DFT results

orthorhombic GaInNAs (Pmn21) / PET-OMAD-S (machine-learned potential) / V/N: 18.7 Å3/atom
TaPt3 (P4/mmm) / EAM (force field) (remark: doubtful: it relaxed to a cell whose proportions differ from the given one's by over 8%) / V/N: 15.8 Å3/atom [experimental value: TaPt3 (Pmmn): volume = 15.39 Å³/atom (diffraction)]
Al4PAs2Sb (R3m), +2% uniaxial strain along [0001] / DFT-LDA / V/N: 23.6 Å3/atom
monoclinic In2Si2O7 (C2/m) / optB86b-vdW / V/N: 12.2 Å3/atom [experimental value: volume = 11.89 Å³/atom (300 K, diffraction)]
trigonal Si5C (P3m1) / DFT-LDA / V/N: 16.4 Å3/atom
orthorhombic Ti2PtRuSi2 (Pmn21) / MACE-MPA-0 (machine-learned potential) / V/N: 14.8 Å3/atom
β-Y2Si2O7 (C2/m) / PET-MAD-S 1.6 (machine-learned potential) / V/N: 13.0 Å3/atom [experimental value: volume = 12.92 Å³/atom (280 K, diffraction)]
tetragonal HgZnSe2 (P-4m2), at a pressure of 3 GPa / Stillinger-Weber (force field) / V/N: 24.1 Å3/atom
Mo3B4 (Immm) / r2SCAN meta-GGA / V/N: 9.6 Å3/atom
tetragonal FrRb2TaO4 (I-42m), (001) in-plane biaxial strain of +2% / DFT (PBEsol) / V/N: 23.7 Å3/atom
orthorhombic TaMo3 (Immm) / r²SCAN+SOC / V/N: 16.1 Å3/atom
monoclinic Rb2LaBiTeS3 (Pm) / PET-OMAD-S (machine-learned potential) / V/N: 31.4 Å3/atom
tetragonal Fr2WOCl5 (I4mm), (001) in-plane biaxial strain of +2% / r2SCAN meta-GGA / V/N: 32.1 Å3/atom
cubic TiIrCuAl (F-43m) / MACE-MPA-0 (machine-learned potential) / V/N: 14.2 Å3/atom
BaCaMgTe3 (Cmcm), +3% biaxial strain in the (100) plane / r2SCAN meta-GGA / V/N: 36.5 Å3/atom
KRbLaYTe2S2 (P2/m) / HISS / V/N: 33.9 Å3/atom